## HfOsSi [P6̄2m]
r²SCAN+SOC results
theoretical bandgap: 0.00 eV

## Y₂Sc₂InN₅ [I4mm], biaxial ε_∥ = +2%, (001) plane
HSE06 results
theoretical bandgap: 1.33 eV

## TiSSe [C2/m], fixed HfSSe cell
PBE+D3(BJ) results
theoretical bandgap: 0.16 eV

## rock-salt AlN
HSE06 results
theoretical bandgap: 5.80 eV
experiment: AlN (adamantine, P63mc): band gap = 6.2 eV (300 K)

## Ga₂Ge₂O₇ [Fd3̄m]
HSE06@PBE results
theoretical bandgap: 2.25 eV

## NbWSe₄ [P6̄m2], biaxial ε_∥ = -3.6%, (0001) plane
PBEsol results
theoretical bandgap: 0.00 eV

## AlGaAs₂ [P4̄m2], fixed AlGaP₂ cell
PBE results
theoretical bandgap: 1.29 eV

## PdFePtNi [Pmmm]
LDA (VWN) results
theoretical bandgap: 0.00 eV

## Ti₂ZrMoS₈ [C2/m]
PBEsol results
theoretical bandgap: 0.00 eV

## 1T-SnS₂
GW (G₀W₀@PBE) results
remark: doubtful: the k-points may have missed a band edge, or a crossing of bands
theoretical bandgap: 1.99 eV
experiment: band gap = 2.25 eV (2H polytype, hexagonal layered, single crystal, 300 K, FTIR optical absorption)

## Ga₃AlP₂As₂ [Pm], (001) biaxial strain, ε_∥ = +1.6%, ε_⊥ = 0
HSE06@PBE results
theoretical bandgap: 1.65 eV

## Ca₂H₃NO₆ [P6̄2m]
PBEsol results
theoretical bandgap: 2.73 eV

## CdZnGa₄O₈ [F4̄3m], under 20 GPa
HSE06@PBE results
theoretical bandgap: 4.22 eV

## cubic perovskite BaNbO3 [Pm-3m]
AM05 results
theoretical bandgap: 0.00 eV

## MgTaNbO₆ [P4̄2₁m], biaxial ε_∥ = -1.5%, (100) plane
PBEsol results
theoretical bandgap: 2.47 eV

## Co₂CrSi [Fm3̄m]
r2SCAN results
theoretical bandgap: 0.00 eV